First-principles data

We ran DFT-PBE on Ru in Fm-3m and found that its cell volume per atom is 13.9 Å3/atom. When Ru (P63/mmc) is measured, the volume is 13.57 Å³/atom (diffraction).
We ran DFT-PBEsol on ordered Sn1.5Ge0.5C in No. 156 and found that its cell volume per atom is 19.7 Å3/atom.